LaZnSbSe (No. 129) | DFT-PBE (remark: without LO-TO splitting) | highest zone-center phonon frequency 174 cm-1
TaMo (Pm-3m) | DFT-PBEsol (remark: without LO-TO splitting) | highest zone-center phonon frequency 229 cm-1
CaMg2PBi (No. 156) | DFT-PBEsol (remark: without LO-TO splitting) | highest zone-center phonon frequency 292 cm-1
ZnSnO3 (P2/c) | DFT (r2SCAN) (remark: without LO-TO splitting) | highest zone-center phonon frequency 685 cm-1
2H-SiC (No. 186), -1.5% strain along the [11-20] axis, no transverse cell relaxation | EDIP (force field) (remark: without LO-TO splitting) | highest zone-center phonon frequency 1104 cm-1; vs expt.: unstrained SiC (3-layer polytype, F-43m): highest zone-centre phonon 795 cm⁻¹ (Raman)
MoSeTe (No. 187), (0001) in-plane biaxial strain of -2.25% | PBE+D3(BJ) (remark: without LO-TO splitting) | highest zone-center phonon frequency 344 cm-1
ScYO3 (No. 8) | DFT-PBEsol (remark: without LO-TO splitting) | highest zone-center phonon frequency 655 cm-1
TaW5N6 (No. 156) | MACE-MPA-0 (machine-learned potential) (remark: without LO-TO splitting) | highest zone-center phonon frequency 502 cm-1
ZnSe | DFT-PBE (remark: without LO-TO splitting) | highest zone-center phonon frequency 194 cm-1; vs expt.: highest zone-centre phonon 205 cm⁻¹ (zinc blende, powder, 300 K, Raman scattering)
In2SeS (No. 160) | PBE+D3(BJ) (remark: without LO-TO splitting) | highest zone-center phonon frequency 261 cm-1
TaPtSi (No. 216) | DFT-PBEsol (remark: without LO-TO splitting) | highest zone-center phonon frequency 246 cm-1
PdNiIn2Sn4 (No. 164) | SevenNet-l3i5 (machine-learned potential) (remark: without LO-TO splitting) | highest zone-center phonon frequency 177 cm-1
TiNbRu2 (No. 123) | PET-OMat-S (machine-learned potential) (remark: without LO-TO splitting) | highest zone-center phonon frequency 290 cm-1
Ti2CoCu (P4/mmm) | PET-OMat-S (machine-learned potential) (remark: without LO-TO splitting) | highest zone-center phonon frequency 264 cm-1
Hf2Ru2AsP (P-6) | SevenNet-0 (machine-learned potential) (remark: without LO-TO splitting) | highest zone-center phonon frequency 322 cm-1
SrPbAsBr (No. 25) | PBE+D3(BJ) (remark: without LO-TO splitting) | highest zone-center phonon frequency 179 cm-1